Simulation summary

[DFT (PBEsol)] Zr3Ti3Sn2P (P-62m) (remark: doubtful): resistivity at 300 K = 47.2 μΩ cm
[DFT (PBEsol)] CsKCd2SPo2 (#8), under biaxial strain of +2.4% in the (001) plane (remark: without LO-TO splitting): highest zone-center phonon frequency = 300 cm⁻¹
[SG4] BaSO4 (#141): volume = 16.0 Å³ per atom [observed: BaSO4 (Pnma): volume 14.46 Å³/atom (diffraction)]
[DFT (PBEsol)] Ba2YZrO6 (#12), under biaxial strain of +2.4% in the (001) plane: lowest optical phonon at the zone centre (negative if imaginary) = 29.65 cm⁻¹